With HSE06+D3(BJ), we obtain for S (elemental sulfur) (C222_1) a hole mass (harmonic mean over directions) of 1.089 m_e. Calculations on a thin film exposing the (001) face of Ni3Pt4Ta2 (about 8 Å thick (on the ordered crystal's own axes), with Pd for the outermost Ni) with GGA-PBEsol yield a density of states within about 0.2 eV of the Fermi level of 0.902 states/eV per atom. With HSE, we obtain for NbW3Rh4Ni8 (I4/mmm) a theoretical band gap of 0.0 eV. With r²SCAN, we obtain for the Al5PdRh4 (110) surface (P4/mmm) (6.3 Å film) a mean distance to the nearest neighbour of 2.548 Å, a distance between the film's outermost nuclei of 4.365 Å and a shortest distance between two atoms of 2.490 Å. With GGA-PBEsol, we obtain for Sn4Pd2Sb (R-3m) a density of states within about 0.4 eV of the Fermi level of 0.474 states/eV per atom. Calculations on the SnInCu6 (11-20) surface (P-6m2) (5.4 Å film) with GGA-PBEsol yield a surface energy of 1.1 J/m2. With GGA-PBEsol, we obtain for Ga2Sc4O (I4/mmm) a formation energy of -1.3 eV/atom. Calculations on PbSeO4 (lead(II) selenate) (P2_1/c) with GGA-PBEsol yield a volume of 15 Å³/atom. Experimentally, it has a volume of 14.95 Å³/atom (diffraction). With TASK, we obtain for the (001) facet of NiWO4 (nickel tungsten oxide) (P2_1/c) (10.0 Å film) an electron affinity of 4.6 eV. With r²SCAN+SOC, we obtain for Li substituting for Mg in BaMg2Si2 (I4/mmm) (1 in 10) a substitution energy of -0.1 eV. With r²SCAN+D3(BJ), we obtain for a 2D slab of Ga3In5Te4Se4 (Cm) (1 layer) a theoretical band gap of 1.2 eV. With WC, we obtain for a neutral O vacancy (5-fold site) in Ca6VO8 (I4/mmm) (30-atom cell, from the pure elements) (remark: doubtful: it includes the strain energy of another functional's geometry) a formation energy of 6.1 eV.